Relaxed structures from a DFT study of In on C's site in Si2CN4 (Aea2)

They can include metastable forms and reference structures, such as a clean host or a free molecule. Learned potentials proposed many of the starting structures, and made any amorphous part.

A periodic cell (C11InN48Si24, charge -5), relaxed in r2SCAN with forces of up to 0.33 eV/Å left:
84
Lattice="10.9346 0 0 5.4673 -6.963 -7.2743 5.4673 6.963 -7.2743" pbc="T T T"
C 16.422 -0.057 -14.346
In 12.385 -0.155 -14.234
C 13.564 -0.041 -12.276
C 19.122 -0.048 -11.889
N 18.988 1.153 -11.851
N 19.223 -1.248 -11.832
N 13.641 1.162 -11.728
N 14.01 -1.13 -11.637
Si 10.413 -2.843 -9.761
Si 11.403 2.81 -9.753
Si 14.132 4.028 -9.789
Si 13.12 -4.197 -9.747
Si 15.846 -2.841 -9.706
N 10.978 -1.245 -9.651
Si 16.883 2.813 -9.684
Si 8.68 4.294 -9.695
Si 7.703 -4.213 -9.638
C 10.996 -0.039 -9.61
N 11 1.163 -9.497
N 16.179 -1.209 -9.367
C 16.402 -0.025 -9.425
N 16.677 1.148 -9.391
N 11.604 -3.84 -8.973
N 14.328 -3.249 -8.965
N 8.896 -3.053 -8.993
N 12.897 3.137 -8.952
N 7.455 3.254 -8.965
N 15.615 3.702 -8.966
N 17.084 -3.743 -8.944
N 10.181 3.73 -8.946
Si 11.438 -4.191 -7.294
Si 14.128 -2.861 -7.305
Si 8.846 -2.56 -7.33
N 9.102 -0.854 -7.329
Si 13.071 2.777 -7.291
Si 7.61 2.916 -7.29
Si 10.363 4.104 -7.286
Si 15.804 4.283 -7.28
Si 6.138 -3.819 -7.213
C 8.564 0.219 -7.186
N 13.511 -1.281 -7.143
C 13.478 -0.076 -7.131
N 13.419 1.125 -7.062
N 10.912 5.7 -7.056
N 11.058 -5.82 -7.03
N 8.064 1.299 -6.999
N 16.03 5.835 -6.95
N 15.636 -3.014 -6.561
N 6.083 3.135 -6.569
N 12.964 -3.886 -6.535
N 10.263 -3.205 -6.547
N 7.488 -3.005 -6.492
N 11.546 3.086 -6.52
N 14.281 3.693 -6.532
N 8.83 3.888 -6.535
N 6.365 -5.197 -6.359
Si 7.416 -4.398 -5.144
Si 4.86 -2.797 -4.856
Si 5.997 2.817 -4.902
Si 14.162 4.083 -4.876
Si 13.108 -4.182 -4.835
Si 10.304 -2.923 -4.839
Si 11.444 2.76 -4.82
Si 8.715 4.268 -4.817
N 10.771 -1.279 -4.586
N 5.18 -1.153 -4.62
C 10.929 -0.085 -4.601
C 5.439 0.016 -4.608
N 11.074 1.117 -4.58
N 5.723 1.186 -4.553
N 8.808 -3.251 -4.158
N 11.572 -3.871 -4.112
N 6.084 -3.714 -4.098
N 3.342 -3.162 -4.108
N 12.95 3.139 -4.083
N 7.493 3.195 -4.125
N 4.744 3.715 -4.134
N 10.226 3.723 -4.092
N 8.239 -1.272 -2.271
N 3.072 -1.054 -2.272
C 8.144 -0.075 -2.268
N 8.029 1.134 -2.231
N 2.744 1.218 -2.149
C 2.529 -0.001 -1.672

A periodic cell (C11InN48Si24, charge -4, atomic moments summing to 0.6 μB), relaxed in r2SCAN with forces of up to 0.34 eV/Å left:
84
Lattice="10.9346 0 0 5.4673 -6.963 -7.2743 5.4673 6.963 -7.2743" pbc="T T T"
C 16.427 -0.031 -14.379
In 10.816 0.068 -12.655
C 19.437 -0.029 -12.03
N 19.059 -1.253 -11.85
N 18.795 1.073 -11.85
N 14.036 -1.126 -11.802
C 13.86 0.077 -11.723
N 13.727 1.266 -11.584
C 11.021 -0.004 -10.168
Si 10.467 -2.718 -9.783
Si 11.432 2.746 -9.755
Si 14.154 4.077 -9.767
Si 13.132 -4.155 -9.734
Si 7.727 -4.129 -9.669
Si 15.904 -2.874 -9.667
Si 16.884 2.814 -9.687
Si 8.713 4.118 -9.711
N 10.963 -1.168 -9.591
N 11.095 1.141 -9.563
N 16.269 -1.239 -9.382
C 16.429 -0.039 -9.423
N 16.585 1.155 -9.378
N 11.622 -3.802 -8.987
N 14.366 -3.222 -8.959
N 8.935 -3.088 -8.991
N 12.933 3.159 -8.956
N 15.654 3.762 -8.966
N 17.118 -3.848 -8.903
N 7.47 3.209 -8.944
N 10.207 3.727 -8.942
Si 11.469 -4.161 -7.313
Si 14.168 -2.865 -7.283
Si 8.884 -2.573 -7.342
N 9.031 -0.879 -7.285
Si 13.113 2.787 -7.297
Si 7.627 2.899 -7.259
Si 10.404 4.11 -7.287
Si 15.839 4.303 -7.27
N 11.042 -5.792 -7.092
Si 6.177 -3.957 -7.148
N 13.67 -1.261 -7.073
C 13.56 -0.059 -7.089
C 8.529 0.204 -7.143
N 10.868 5.73 -7.085
N 16.229 5.849 -7.052
N 13.454 1.139 -7.031
N 8.053 1.294 -6.936
N 6.105 3.153 -6.555
N 12.983 -3.871 -6.539
N 10.292 -3.19 -6.541
N 7.542 -3.103 -6.513
N 15.679 -3.123 -6.54
N 11.589 3.122 -6.511
N 14.318 3.711 -6.541
N 8.874 3.867 -6.518
N 6.512 -5.278 -6.182
Si 7.502 -4.23 -5.067
Si 5.992 2.844 -4.89
Si 14.158 4.165 -4.884
Si 13.117 -4.282 -4.841
Si 10.355 -2.896 -4.842
Si 4.88 -2.794 -4.847
Si 11.48 2.768 -4.829
Si 8.764 4.202 -4.829
N 5.051 -1.109 -4.651
N 10.779 -1.252 -4.586
C 10.93 -0.059 -4.609
C 5.414 0.039 -4.625
N 11.08 1.141 -4.574
N 5.762 1.192 -4.541
N 8.839 -3.222 -4.157
N 11.596 -3.833 -4.097
N 6.158 -3.601 -4.069
N 3.37 -3.212 -4.109
N 12.991 3.105 -4.087
N 7.509 3.248 -4.121
N 4.747 3.734 -4.142
N 10.259 3.729 -4.073
N 8.257 -1.23 -2.284
C 8.167 -0.032 -2.284
N 8.06 1.177 -2.253
N 2.943 -1.188 -2.194
C 2.811 0.011 -2.175
N 2.722 1.215 -2.128

A periodic cell (C11InN48Si24, charge +2, atomic moments summing to 0.6 μB), relaxed in r2SCAN:
84
Lattice="10.9346 0 0 5.4673 -6.963 -7.2743 5.4673 6.963 -7.2743" pbc="T T T"
C 16.35 0.07 -14.302
N 13.759 -1.033 -12.268
N 19.446 -1.115 -12.077
C 19.204 0.061 -11.963
C 13.702 0.14 -11.886
N 18.982 1.239 -11.804
N 13.584 1.307 -11.666
Si 7.665 -4.061 -9.76
Si 13.117 -4.118 -9.687
Si 10.377 -2.799 -9.697
Si 15.866 -2.84 -9.677
Si 11.385 2.832 -9.699
Si 16.908 2.777 -9.73
Si 8.681 4.203 -9.701
Si 14.121 4.185 -9.678
N 10.752 -1.162 -9.534
C 10.841 0.038 -9.482
N 16.293 -1.233 -9.386
C 16.456 -0.04 -9.415
N 10.926 1.241 -9.382
N 16.624 1.156 -9.377
N 17.083 -3.876 -8.962
N 7.471 3.219 -8.957
N 12.907 3.173 -8.962
N 15.64 3.7 -8.989
N 10.2 3.879 -8.972
N 11.604 -3.747 -8.94
N 8.866 -3.163 -8.928
N 14.356 -3.195 -8.938
Si 6.057 -4.277 -7.271
Si 11.433 -4.079 -7.259
Si 14.224 -2.873 -7.259
Si 8.714 -2.793 -7.253
Si 13.001 2.726 -7.3
Si 7.719 2.802 -7.316
Si 15.689 3.919 -7.337
Si 10.381 4.215 -7.296
N 5.941 -6.012 -7.182
N 13.3 1.091 -7.055
In 7.201 6.252 -7.11
N 10.981 -5.694 -6.992
N 8.295 -1.17 -7.029
N 13.987 -1.221 -6.965
C 13.638 -0.069 -7.038
C 8.169 0.02 -7.028
N 8.034 1.221 -6.958
N 10.73 5.834 -7
N 8.824 3.889 -6.564
N 7.529 -3.779 -6.484
N 12.956 -3.776 -6.52
N 15.714 -3.356 -6.518
N 10.239 -3.079 -6.509
N 6.184 3.227 -6.488
N 11.523 3.185 -6.543
N 14.251 3.654 -6.538
N 5.893 4.801 -6.49
Si 4.913 -2.838 -4.879
Si 11.402 2.894 -4.854
Si 8.694 4.225 -4.862
Si 14.181 4.181 -4.89
Si 13.106 -4.114 -4.844
Si 7.657 -4.033 -4.799
Si 10.389 -2.727 -4.828
Si 5.977 2.814 -4.769
N 5.344 -1.212 -4.69
C 5.52 -0.023 -4.711
N 5.707 1.171 -4.697
C 10.938 0.078 -4.56
N 10.834 -1.125 -4.525
N 11.062 1.277 -4.516
N 6.11 -3.791 -4.093
N 11.575 -3.772 -4.108
N 3.366 -3.071 -4.104
N 8.842 -3.023 -4.092
N 7.475 3.302 -4.075
N 12.9 3.336 -4.116
N 4.7 3.709 -4.072
N 10.191 3.882 -4.106
N 2.715 1.238 -2.497
C 2.764 0.071 -2.293
N 7.967 1.192 -2.262
C 8.185 0.015 -2.139
N 8.403 -1.166 -1.963
N 2.741 -1.115 -1.889

A periodic cell (C11InN48Si24, charge -3), relaxed in r2SCAN with forces of up to 0.15 eV/Å left:
84
Lattice="10.9346 0 0 5.4673 -6.963 -7.2743 5.4673 6.963 -7.2743" pbc="T T T"
C 16.411 -0.054 -14.329
C 19.115 -0.053 -11.886
N 19.199 -1.253 -11.833
N 13.911 -1.157 -11.809
N 19.002 1.15 -11.848
C 13.677 0.03 -11.65
N 13.464 1.197 -11.457
Si 10.416 -2.838 -9.755
Si 14.117 4.015 -9.782
Si 7.734 -4.18 -9.656
Si 13.108 -4.217 -9.741
Si 15.861 -2.873 -9.685
Si 11.393 2.795 -9.745
Si 16.888 2.822 -9.684
Si 8.705 4.283 -9.708
N 11.018 -1.25 -9.649
C 10.982 -0.043 -9.604
N 10.957 1.16 -9.506
N 16.137 -1.21 -9.427
C 16.392 -0.027 -9.439
N 16.657 1.15 -9.39
N 11.597 -3.851 -8.971
N 14.333 -3.272 -8.971
N 8.892 -3.025 -8.978
N 12.9 3.098 -8.956
N 7.449 3.297 -8.963
N 15.617 3.731 -8.976
N 17.109 -3.78 -8.924
N 10.186 3.725 -8.941
Si 11.42 -4.193 -7.291
Si 14.155 -2.924 -7.296
Si 8.842 -2.495 -7.32
N 9.141 -0.799 -7.337
Si 13.063 2.736 -7.287
Si 7.607 2.937 -7.295
Si 10.38 4.107 -7.287
Si 15.762 4.264 -7.278
Si 6.235 -3.812 -7.191
C 8.573 0.258 -7.192
N 13.669 -1.309 -7.093
C 13.537 -0.111 -7.1
N 13.388 1.084 -7.06
N 10.998 -5.812 -7.001
N 8.04 1.323 -7.004
N 10.911 5.702 -7.029
N 15.892 5.848 -6.884
N 6.087 3.196 -6.566
N 12.949 -3.897 -6.535
N 10.251 -3.185 -6.548
N 15.654 -3.206 -6.546
N 11.54 3.072 -6.518
N 14.271 3.664 -6.528
N 8.838 3.898 -6.527
N 6.772 -5.205 -6.406
N 7.46 -2.851 -6.443
Si 7.498 -4.252 -5.079
Si 4.865 -2.814 -4.87
Si 5.969 2.819 -4.905
Si 14.147 4.088 -4.876
Si 13.114 -4.194 -4.836
Si 10.332 -2.917 -4.849
Si 11.441 2.75 -4.822
Si 8.717 4.183 -4.829
N 5.169 -1.158 -4.745
C 5.426 0.011 -4.689
C 10.896 -0.083 -4.573
N 11.046 1.117 -4.551
N 5.704 1.183 -4.608
N 10.73 -1.278 -4.539
N 8.833 -3.33 -4.163
N 11.577 -3.873 -4.112
N 6.099 -3.716 -4.099
N 3.354 -3.171 -4.111
N 12.936 3.147 -4.081
N 7.479 3.2 -4.124
N 4.729 3.723 -4.13
N 10.222 3.732 -4.089
N 8.202 -1.297 -2.339
N 3.167 -1.049 -2.29
C 8.114 -0.098 -2.311
N 8.013 1.11 -2.25
N 2.833 1.244 -2.234
C 2.588 0.027 -1.831
In 1.121 -0.098 -0.139

A periodic cell (C23InN96Si48, charge -1), relaxed in r2SCAN with forces of up to 0.18 eV/Å left:
168
Lattice="0 -13.9259 0 0 0 -14.5487 10.9346 -6.963 -7.2743" pbc="T T T"
N 10.251 -17.186 -21.084
In 10.184 -7.027 -21.073
Si 8.776 -9.819 -19.567
Si 7.678 -18.174 -19.399
Si 10.394 -16.78 -19.428
N 10.72 -15.143 -19.165
N 8.135 -5.88 -19.242
C 8.135 -7.079 -18.95
N 8.886 -17.176 -18.663
N 7.493 -10.733 -18.68
N 8.248 -8.252 -18.721
N 10.231 -10.252 -18.639
Si 8.732 -16.737 -17.006
Si 7.677 -11.073 -17.02
Si 4.95 -9.754 -17.005
Si 10.396 -9.804 -17.008
Si 5.993 -4.128 -16.96
N 8.37 -15.104 -16.791
C 8.201 -13.907 -16.793
N 10.806 -8.17 -16.774
N 5.322 -8.125 -16.766
N 8.03 -12.715 -16.733
C 5.475 -6.934 -16.73
N 5.636 -5.741 -16.631
N 7.511 -17.681 -16.227
N 10.243 -17.1 -16.242
N 6.165 -10.713 -16.245
N 3.436 -10.075 -16.249
N 8.902 -10.145 -16.219
N 4.781 -3.135 -16.229
Si 7.66 -18.04 -14.553
Si 4.937 -16.682 -14.555
Si 10.392 -16.722 -14.57
Si 0.594 -11.156 -14.561
Si 6.002 -11.05 -14.569
Si 8.745 -9.762 -14.559
Si 3.289 -9.686 -14.578
Si 2.204 -4.051 -14.547
N 0.59 -12.79 -14.375
N 2.997 -8.04 -14.357
C 2.819 -6.85 -14.365
N 5.346 -15.065 -14.306
N 10.753 -15.09 -14.316
C 5.473 -13.866 -14.328
C 10.93 -13.897 -14.313
N 5.608 -12.67 -14.288
N 8.379 -8.128 -14.303
C 8.196 -6.937 -14.326
N 2.663 -5.657 -14.321
N 8.014 -5.745 -14.288
N 6.149 -17.658 -13.803
N 8.883 -17.081 -13.807
N 7.521 -10.719 -13.811
N 2.067 -10.584 -13.801
N 4.804 -10.057 -13.822
N 10.253 -10.111 -13.785
N 0.697 -3.766 -13.78
N 3.42 -3.078 -13.792
Si 2.217 -11.039 -12.161
Si 8.722 -16.733 -12.127
Si 7.655 -11.09 -12.14
Si 10.381 -9.756 -12.102
Si 4.932 -9.716 -12.143
Si 0.564 -4.176 -12.105
Si 5.982 -4.09 -12.13
Si 3.265 -2.742 -12.109
C 10.904 -20.856 -11.875
N 8.305 -15.118 -11.867
C 8.145 -13.924 -11.907
C 2.771 -13.847 -11.895
N 7.973 -12.731 -11.888
N 2.662 -12.65 -11.893
N 5.307 -8.094 -11.852
C 0.059 -7.006 -11.906
C 5.432 -6.898 -11.895
N 0.357 -5.838 -11.86
N 5.553 -5.699 -11.873
N 2.882 -15.049 -11.823
N 10.7 -8.119 -11.821
N 7.513 -17.725 -11.386
N 10.238 -17.073 -11.385
N 0.7 -10.741 -11.383
N 6.148 -10.685 -11.408
N 8.883 -10.172 -11.352
N 3.421 -10.068 -11.382
N 2.07 -3.736 -11.359
N 4.794 -3.094 -11.369
Si 5.932 -11.121 -9.762
Si 7.663 -18.118 -9.716
Si 4.955 -16.715 -9.681
Si 10.396 -16.732 -9.699
N 5.369 -12.718 -9.696
Si 0.532 -11.107 -9.716
Si 8.662 -9.87 -9.663
Si 3.254 -9.747 -9.703
Si 2.219 -4.108 -9.687
C 5.377 -13.912 -9.538
C 10.909 -13.898 -9.452
C 8.098 -7.044 -9.492
N 7.978 -5.841 -9.466
C 0.013 -0.009 -9.501
N 10.653 -15.075 -9.45
N 0.159 -12.735 -9.449
N 8.215 -8.244 -9.443
N 2.858 -8.13 -9.398
C 2.745 -6.929 -9.446
N 2.635 -5.729 -9.428
N 5.363 -15.107 -9.347
N 6.154 -17.729 -8.958
N 8.895 -17.185 -8.959
N 7.457 -10.909 -8.967
N 2.042 -10.735 -8.962
N 4.774 -10.116 -8.967
N 10.183 -10.19 -8.9
N 0.7 -3.77 -8.939
N 3.434 -3.139 -8.935
N 7.22 -13.174 -7.378
Si 8.746 -16.861 -7.273
Si 7.499 -11.491 -7.313
Si 2.187 -11.085 -7.285
Si 4.938 -9.804 -7.283
Si 5.987 -4.181 -7.284
Si 0.54 -4.115 -7.263
Si 3.285 -2.795 -7.256
C 7.816 -14.207 -7.183
Si 10.113 -10.212 -7.172
N 8.383 -15.246 -6.952
N 2.941 -15.091 -6.971
C 2.747 -13.901 -7.019
N 2.55 -12.713 -7.004
N 5.349 -8.191 -6.977
C 5.448 -6.992 -7.042
N 5.542 -5.79 -7.044
N 0.173 -5.742 -6.974
N 3.4 -10.108 -6.553
N 7.515 -17.831 -6.536
N 6.101 -10.814 -6.539
N 0.672 -10.721 -6.54
N 2.053 -3.749 -6.507
N 4.801 -3.183 -6.521
N 8.878 -11.136 -6.417
N 9.441 -8.838 -6.394
Si 0.526 -11.071 -4.859
Si 3.265 -9.743 -4.879
Si 4.971 -16.752 -4.846
Si 5.993 -11.111 -4.847
Si 2.203 -4.096 -4.827
N 5.406 -15.144 -4.579
C 5.495 -13.937 -4.589
N 0.166 -12.704 -4.598
N 2.915 -8.104 -4.638
C 2.743 -6.912 -4.619
N 5.589 -12.738 -4.536
N 2.574 -5.719 -4.54
N 6.156 -17.78 -4.106
N 2.036 -10.682 -4.129
N 4.77 -10.121 -4.125
N 0.686 -3.732 -4.076
N 3.436 -3.13 -4.101
Si 2.212 -11.037 -2.449
Si 0.527 -4.111 -2.401
Si 3.267 -2.75 -2.428
N 2.65 -12.658 -2.273
N 2.929 -15.049 -2.158
C 2.777 -13.852 -2.232
N 0.222 -5.753 -2.13
N 0.721 -10.665 -1.69
N 2.034 -3.694 -1.673

A periodic cell (C23InN96Si48, charge +1), relaxed in r2SCAN with forces of up to 0.11 eV/Å left:
168
Lattice="0 -13.9259 0 0 0 -14.5487 10.9346 -6.963 -7.2743" pbc="T T T"
N 10.261 -17.297 -21.103
Si 10.385 -16.864 -19.453
Si 7.631 -18.162 -19.402
Si 8.735 -9.878 -19.431
N 10.713 -15.197 -19.261
N 8.509 -8.213 -19.338
C 8.212 -7.046 -19.255
N 7.908 -5.885 -19.121
N 8.879 -17.209 -18.672
N 7.47 -10.736 -18.652
N 10.206 -10.312 -18.63
Si 8.719 -16.761 -17.015
Si 7.656 -11.103 -16.978
Si 10.389 -9.799 -16.992
Si 4.931 -9.744 -16.988
Si 5.969 -4.12 -16.969
N 10.77 -8.159 -16.871
N 8.356 -15.12 -16.828
C 8.188 -13.926 -16.799
N 8.019 -12.733 -16.719
N 5.289 -8.116 -16.722
C 5.418 -6.918 -16.712
N 5.535 -5.718 -16.633
N 7.488 -17.691 -16.231
N 10.226 -17.106 -16.244
N 6.146 -10.712 -16.236
N 3.426 -10.149 -16.236
N 8.882 -10.136 -16.228
N 4.764 -3.1 -16.237
Si 7.656 -18.048 -14.555
Si 4.942 -16.685 -14.562
Si 10.381 -16.72 -14.572
Si 5.993 -11.052 -14.56
Si 3.256 -9.804 -14.561
Si 8.726 -9.762 -14.555
Si 2.298 -4.196 -14.591
Si 0.587 -11.35 -14.546
In 1.47 -14.515 -14.373
N 5.238 -15.055 -14.275
N 10.737 -15.086 -14.333
C 5.429 -13.864 -14.315
N 5.58 -12.672 -14.293
N 2.846 -8.175 -14.341
N 8.356 -8.136 -14.297
C 2.728 -6.986 -14.328
C 8.175 -6.943 -14.317
N 7.991 -5.752 -14.276
N 0.312 -12.95 -14.229
N 2.598 -5.785 -14.245
N 6.142 -17.651 -13.81
N 8.875 -17.085 -13.804
N 2.085 -10.777 -13.792
N 7.51 -10.738 -13.811
N 4.788 -10.071 -13.816
N 10.239 -10.119 -13.8
N 0.756 -3.83 -13.76
N 3.411 -3.144 -13.821
N 0.443 -2.267 -13.774
Si 8.724 -16.755 -12.117
N 2.841 -15.022 -12.148
Si 2.223 -11.054 -12.11
Si 7.64 -11.113 -12.14
Si 10.387 -9.778 -12.12
Si 4.933 -9.708 -12.139
Si 5.968 -4.09 -12.137
Si 3.263 -2.764 -12.136
C 0.051 -7.066 -11.973
Si 0.567 -4.236 -12.03
C 8.178 -13.935 -11.882
C 2.801 -13.832 -11.869
N 7.981 -12.744 -11.862
N 5.359 -8.096 -11.868
C 5.43 -6.893 -11.906
N 0.338 -5.887 -11.933
N 5.492 -5.689 -11.888
N 8.372 -15.124 -11.84
N 10.777 -8.165 -11.801
N 2.709 -12.652 -11.686
N 7.489 -17.725 -11.385
N 10.229 -17.157 -11.377
N 0.698 -10.767 -11.37
N 6.126 -10.713 -11.404
N 8.863 -10.148 -11.389
N 3.409 -10.029 -11.389
N 4.774 -3.078 -11.383
N 2.051 -3.703 -11.349
Si 7.633 -18.145 -9.719
Si 10.412 -16.867 -9.687
Si 4.953 -16.698 -9.69
Si 0.529 -11.11 -9.695
Si 5.929 -11.081 -9.74
Si 8.686 -9.848 -9.711
Si 3.246 -9.706 -9.706
Si 2.225 -4.073 -9.668
C 5.424 -13.886 -9.474
N 5.476 -12.683 -9.483
C 2.748 -6.89 -9.45
N 7.889 -5.884 -9.517
C 0.007 -0.004 -9.521
N 10.755 -15.224 -9.404
N 5.362 -15.089 -9.406
N 0.188 -12.742 -9.399
N 2.868 -8.088 -9.399
C 8.185 -7.048 -9.442
N 2.631 -5.691 -9.445
N 8.479 -8.219 -9.315
N 6.136 -17.717 -8.959
N 8.894 -17.251 -8.959
N 7.452 -10.806 -8.974
N 2.04 -10.699 -8.968
N 10.193 -10.349 -8.992
N 4.764 -10.07 -8.971
N 0.694 -3.756 -8.942
N 3.425 -3.082 -8.943
Si 8.756 -16.902 -7.283
Si 7.529 -11.275 -7.318
Si 2.199 -11.042 -7.292
Si 10.247 -10.128 -7.338
Si 4.925 -9.746 -7.29
Si 0.537 -4.115 -7.265
Si 5.955 -4.145 -7.278
Si 3.271 -2.737 -7.262
C 8.124 -14.09 -7.099
N 7.81 -12.921 -7.123
C 0.001 -6.935 -7.051
N 8.439 -15.248 -7.025
N 2.904 -15.044 -6.979
C 2.757 -13.847 -7.025
N 2.617 -12.652 -7.007
N 5.412 -8.157 -6.98
C 5.441 -6.951 -7.038
N 0.205 -5.746 -6.985
N 5.47 -5.746 -7.033
N 0.672 -10.719 -6.553
N 3.394 -10.04 -6.555
N 7.487 -17.806 -6.531
N 6.077 -10.796 -6.542
N 8.811 -10.4 -6.538
N 2.05 -3.715 -6.527
N 4.782 -3.122 -6.515
Si 0.531 -11.1 -4.886
Si 3.251 -9.694 -4.88
Si 2.216 -4.077 -4.859
Si 4.944 -16.701 -4.838
Si 5.95 -11.085 -4.85
C 0.037 -13.938 -4.619
C 5.467 -13.895 -4.568
N 0.25 -12.753 -4.644
N 2.889 -8.068 -4.599
C 2.784 -6.869 -4.612
N 2.69 -5.666 -4.557
N 5.351 -15.095 -4.526
N 5.577 -12.697 -4.53
N 6.123 -17.726 -4.103
N 2.033 -10.668 -4.144
N 4.758 -10.081 -4.119
N 0.677 -3.81 -4.117
N 3.388 -3.045 -4.097
Si 2.22 -11.068 -2.493
Si 0.555 -4.263 -2.472
N 2.745 -12.725 -2.45
Si 3.236 -2.771 -2.412
C 2.776 -13.899 -2.272
C 0.056 -7.084 -2.185
N 0.305 -5.898 -2.175
N 2.728 -15.089 -1.906
N 0.724 -10.859 -1.694
N 2.041 -3.797 -1.688

A periodic cell (C23InN96Si48, atomic moments summing to 0.7 μB), relaxed in r2SCAN with forces of up to 0.11 eV/Å left:
168
Lattice="0 -13.9259 0 0 0 -14.5487 10.9346 -6.963 -7.2743" pbc="T T T"
N 10.245 -16.668 -21.077
Si 7.635 -18.045 -19.389
Si 10.349 -16.644 -19.36
Si 8.83 -9.733 -19.447
N 8.747 -8.02 -19.339
C 8.272 -6.906 -19.205
N 7.883 -5.778 -19.068
N 10.629 -15.087 -18.794
N 7.529 -10.565 -18.668
N 10.296 -10.188 -18.665
N 8.856 -17.11 -18.635
Si 8.692 -16.718 -16.965
Si 7.7 -11.05 -17.019
Si 4.932 -9.78 -16.979
Si 10.454 -9.802 -16.99
Si 5.979 -4.128 -16.977
N 8.092 -12.693 -16.873
C 8.185 -13.895 -16.805
N 10.849 -8.168 -16.77
C 5.439 -6.953 -16.756
N 5.606 -5.761 -16.758
N 8.275 -15.095 -16.69
N 5.275 -8.149 -16.699
N 7.493 -17.709 -16.223
N 10.212 -17.083 -16.218
N 6.182 -10.732 -16.247
N 3.427 -10.179 -16.236
N 8.928 -10.126 -16.235
N 4.774 -3.168 -16.207
Si 7.658 -18.085 -14.556
Si 6.025 -11.135 -14.578
Si 3.252 -9.837 -14.56
Si 8.756 -9.785 -14.557
Si 2.26 -4.248 -14.556
Si 4.93 -16.774 -14.526
Si 10.379 -16.739 -14.543
Si 0.394 -10.89 -14.537
N 5.71 -12.78 -14.366
C 2.88 -7.017 -14.372
N 2.893 -5.813 -14.43
N 10.745 -15.116 -14.267
C 5.505 -13.967 -14.325
N 2.892 -8.217 -14.262
N 8.381 -8.165 -14.277
C 8.222 -6.971 -14.326
N 8.067 -5.777 -14.316
N 5.306 -15.153 -14.226
N 0.626 -1.748 -14.167
N 6.145 -17.762 -13.794
N 8.863 -17.104 -13.805
N 1.981 -10.751 -13.832
N 7.529 -10.751 -13.812
N 4.765 -10.228 -13.817
N 10.267 -10.143 -13.802
N 0.689 -4.221 -13.803
N 3.413 -3.207 -13.782
In 0.001 0 -13.757
Si 2.104 -11.156 -12.173
Si 8.699 -16.755 -12.129
N 2.186 -12.87 -12.069
Si 7.687 -11.106 -12.129
Si 4.902 -9.865 -12.143
Si 10.419 -9.782 -12.126
Si 0.585 -4.244 -12.086
Si 6.007 -4.215 -12.12
Si 3.299 -2.843 -12.115
N 8.306 -15.133 -11.858
C 2.662 -13.983 -11.932
C 8.19 -13.933 -11.894
N 8.073 -12.732 -11.871
N 5.174 -8.216 -11.873
N 10.788 -8.158 -11.862
C 5.428 -7.037 -11.901
N 5.669 -5.855 -11.873
N 3.051 -15.11 -11.792
C 0 -6.963 -11.576
N 0.305 -5.802 -11.521
N 7.513 -17.75 -11.37
N 10.222 -17.103 -11.394
N 6.162 -10.766 -11.386
N 0.638 -10.701 -11.391
N 3.405 -10.325 -11.394
N 8.899 -10.129 -11.374
N 2.078 -3.779 -11.361
N 4.801 -3.24 -11.367
Si 7.671 -18.085 -9.685
Si 4.955 -16.761 -9.703
Si 10.356 -16.723 -9.727
Si 0.48 -11.088 -9.716
Si 6.003 -11.108 -9.705
Si 3.234 -9.839 -9.745
Si 8.777 -9.79 -9.684
Si 2.242 -4.171 -9.69
N 2.842 -8.196 -9.599
N 5.327 -15.127 -9.485
N 10.67 -15.095 -9.492
C 5.495 -13.935 -9.482
N 0.085 -12.722 -9.497
C 2.749 -6.994 -9.531
N 8.029 -5.79 -9.452
C 0 0 -9.515
N 5.659 -12.739 -9.425
N 8.514 -8.151 -9.357
C 8.266 -6.97 -9.439
N 2.659 -5.794 -9.416
N 2.006 -10.763 -8.962
N 7.508 -10.71 -8.961
N 4.752 -10.157 -8.973
N 10.267 -10.242 -8.95
N 6.16 -17.72 -8.933
N 8.867 -17.09 -8.943
N 0.722 -3.806 -8.943
N 3.441 -3.18 -8.948
Si 8.674 -16.64 -7.282
Si 2.178 -11.103 -7.282
Si 7.683 -11.051 -7.286
Si 10.541 -9.996 -7.261
Si 4.91 -9.753 -7.304
Si 0.555 -4.15 -7.268
Si 6.004 -4.114 -7.252
Si 3.276 -2.804 -7.281
N 8.041 -15.075 -7.154
C 2.712 -13.918 -7.051
C 8.055 -13.871 -7.097
N 5.224 -8.108 -7.092
C 5.429 -6.921 -7.051
N 2.866 -15.112 -7.04
N 2.554 -12.724 -7.003
N 8.043 -12.67 -6.987
C 0 -6.963 -7.024
N 0.19 -5.773 -6.991
N 5.628 -5.735 -6.952
N 10.31 -19.14 -6.901
N 8.953 -10.136 -6.557
N 7.522 -17.681 -6.508
N 0.667 -10.746 -6.528
N 6.169 -10.66 -6.543
N 3.405 -10.137 -6.538
N 2.071 -3.785 -6.53
N 4.789 -3.127 -6.519
Si 0.515 -11.106 -4.852
Si 6.032 -11.024 -4.869
Si 3.248 -9.782 -4.855
Si 2.234 -4.134 -4.854
Si 4.928 -16.674 -4.845
N 5.266 -15.034 -4.599
C 5.506 -13.852 -4.626
N 0.146 -12.729 -4.587
N 5.759 -12.672 -4.599
N 2.862 -8.156 -4.598
C 2.744 -6.956 -4.62
N 2.628 -5.756 -4.582
C 0 0.001 -4.617
N 6.134 -17.649 -4.093
N 2.035 -10.759 -4.1
N 4.772 -10.122 -4.112
N 0.712 -3.784 -4.119
N 3.421 -3.138 -4.096
Si 0.577 -4.163 -2.451
Si 2.158 -11.097 -2.41
Si 3.263 -2.802 -2.41
N 2.906 -15.096 -2.179
C 2.667 -13.917 -2.165
C -0.001 -6.961 -2.244
N 0.263 -5.79 -2.215
N 2.417 -12.737 -2.083
N 0.668 -10.642 -1.677
N 2.067 -3.796 -1.669
